Calculated properties

chalcocyanite (CuSO4)
functional: revPBE+D3
high-frequency dielectric constant ε_∞: 7.06

sapphire (Al2O3), on the r2SCAN structure
functional: r²SCAN with independent particles and G0W0's gap
high-frequency dielectric constant ε_∞: 2.75
lab value: electronic permittivity 3.1 (single crystal, 300 K)

rock-salt CsF
functional: PBEsol
high-frequency dielectric constant ε_∞: 2.42
lab value: electronic permittivity 2.16 (293 K)

rutile TiO2, on the r2SCAN structure
functional: HSE06
remark: on the structure from r²SCAN
high-frequency dielectric constant ε_∞: 6.04
lab value: electronic permittivity 7.37 (rutile, weighted mean over directions)

Li2GeO3 [Cmc21]
functional: PBE0
high-frequency dielectric constant ε_∞: 2.75

CdCl2-type CoCl2
functional: PBE+D3
remark: D3 may have made this false
high-frequency dielectric constant ε_∞: 7.62

CoRbF3 [Pm-3m]
functional: PBE+U
high-frequency dielectric constant ε_∞: 2.56
lab value: electronic permittivity 2.18 (infrared reflectivity fit)

kyawthuite (BiSbO4) [C2/c]
functional: PBE+D3
high-frequency dielectric constant ε_∞: 5.62